crystal	space group	system	method	result	observed
Mn5S8	C2/m	-	DFT (PBEsol)	density of states within about 0.4 eV of the Fermi level 0.666 states/eV per atom; spin polarisation near the Fermi level 1.25 %; largest spin moment on one atom 2.067 μB	-
TiTaNbCo9	Amm2	-2% uniaxial strain along [100]	SevenNet-0 (machine-learned potential)	volume 11.9 Å³/atom	-
Ca3Ag3PBi2	P-6	-	DFT (PBEsol)	volume 23.2 Å³/atom	-
C11b niobium disilicide	-	+0.5% equibiaxial strain in (001)	DFT-LDA	lattice constant a 3.260 Å; lattice constant c 8.143 Å; density 5.720 g/cm³; mean distance to the nearest neighbour 2.671 Å; shortest distance from Nb to its first shell of neighbours 2.679 Å; longest distance from Nb to its first shell of neighbours 2.707 Å	unstrained NbSi2 (hexagonal, P6222): density 5.6 g/cm³
Al2SeS	-	sheet	HSE06@PBE	calculated band gap 2.84 eV	-
SnZrCl6	No. 162	-	optB88-vdW	hole mass (harmonic mean over directions) 0.741 m_e	-
ordered Sn0.125Ge0.75Si0.125	No. 156	-	DFT (PBE)	formation energy 0.05 eV/atom	-
Sn3GeO8	C2/m	+3% biaxial strain in the (010) plane	DFT (PBEsol)	volume 12.0 Å³/atom	-
Pt3IrSi4	No. 6	+1.2% equibiaxial strain in (010)	DFT-LDA	density of states within about 0.2 eV of the Fermi level 0.246 states/eV per atom	-
Ir (iridium)	-	-	DFT-LDA	bulk modulus 401 GPa	bulk modulus 339 GPa (fcc, high-pressure powder XRD)
B3P2As	No. 119	-	HSE06@PBE	calculated smallest direct gap 1.837 eV	-
ordered PbS0.25Se0.75	No. 187	-	PET-OMat-S (machine-learned potential)	volume 35.9 Å³/atom	-